Computed values

Calculations on R-Nb2O5 ((010)-plane biaxial strain: -1%) with r²SCAN yield a hole mass (harmonic mean over directions) of 1.899 m_e, an energy relative to the unstrained cell of 2.837 meV/atom and a mean in-plane stress, positive in tension of -3.017 GPa.
Calculations on Ce2CoRuSi2 (space group No. 115) with r²SCAN yield a volume of 19.2 Å³/atom.
Calculations on Y6FeO12 (space group R-3) with r²SCAN yield a formation energy of -3.30 eV/atom.
With rev-vdW-DF2, we obtain for AuGaSe2 (space group No. 12) (in the unit cell of AuAlSe2) a density of states within about 0.2 eV of the Fermi level of 0.086 states/eV per atom.
Calculations on KPrS2 (space group R-3m) (+0.8% biaxial strain in the (0001) plane) with PBEsol yield a volume of 26.9 Å³/atom. As measured, unstrained KPrS2 (R-3m) has a volume of 27.77 Å³/atom (302 K, diffraction).
Calculations on brookite (O2Ti) (shear strain of +2.25% between the [010] and [001] directions) with r²SCAN yield an electron effective mass of 1.41 m_e. In experiments on unstrained O2Ti (anatase, I41/amd), the electron mass is 1 m_e (single crystal).
Calculations on CoRhTa4 (space group No. 216) with PBEsol (remark: not the ground state; doubtful) yield a formation energy of 0.51 eV/atom.
Calculations on Ba2O5W (space group No. 62) ((001)-plane biaxial strain: +1%) with HSE06 yield a lattice constant a of 7.518 Å, a lattice constant b of 5.785 Å, a lattice constant c of 11.43 Å, a density of 7.197 g/cm³, a mean distance to the nearest neighbour of 2.088 Å and a shortest distance from Ba to its first shell of neighbours of 2.598 Å. Experimentally, Ba2O5W (Pnma) has a = 7.383, b = 5.714, c = 11.47 Å (single crystal, single-crystal X-ray diffraction, on the paper's own axes).
Calculations on C4H3Cl2NS (space group No. 14) (at p = 3 GPa) with rVV10 yield a theoretical band gap of 2.66 eV.
With HSE06, we obtain for O2P2Te (space group No. 139) a formation energy of 0.05 eV/atom.
With r²SCAN, we obtain for MnFe6Ge6 (space group P6/mmm) a volume of 13.6 Å³/atom.
With LDA, we obtain for Ba2O5Zr2 (space group No. 123) an elastic constant C44 of 65.73 GPa, a Poisson's ratio (Hill average) of 0.246, a longitudinal speed of sound in a polycrystal of 6.057 km/s, a transverse speed of sound in a polycrystal of 3.514 km/s and an elastic Debye temperature of 465.3 K.
With vdW-DF-cx, we obtain for BaO3Zn2 (space group No. 71) a theoretical smallest direct gap of 2.069 eV.
Calculations on MoWIr4Al2 (space group P4/mmm) (on the lattice of MoWIr4Ga2) with r²SCAN yield a mean distance to the nearest neighbour of 2.647 Å and a mean distance from the Al site to its 12 nearest neighbours of 2.684 Å.
With HISS, we obtain for Cr4Co2CAs (space group P-3m1) (on the lattice of Cr4Zn2CAs) a density of states within about 0.2 eV of the Fermi level of 0.157 states/eV per atom, a spin polarisation near the Fermi level of 50.25 % and a largest spin moment on one atom of 4.090 μB.
Calculations on Co3In2 (space group P-3m1) with PBEsol yield a transverse speed of sound in a polycrystal of 1.921 km/s and an elastic Debye temperature of 260.5 K.